Computed values

GdCu2In (space group Fm-3m) was studied in r2SCAN, where its V/N equals 18 Å3/atom. As measured, GdCu2In (Fm-3m) has a volume of 18.32 Å³/atom (diffraction).
Within the Bethe-Salpeter equation for an X-ray absorption spectrum (on r²SCAN's bands), F1 N1 O1 (space group #19) is found to have a X-ray absorption cross section at the first maximum of the oxygen K edge from the Bethe–Salpeter equation of 4.99 Mb.
CaTi2SnO6 (space group Amm2) was studied in r2SCAN, where its maximum sound velocity over all directions equals 7.56 km s⁻¹ and its slowest speed of sound in any crystal direction equals 2.45 km s⁻¹.
Cu1 In3 P2 Se2 (space group #115) was studied in HSE06, where its computed bandgap equals 0.9 eV.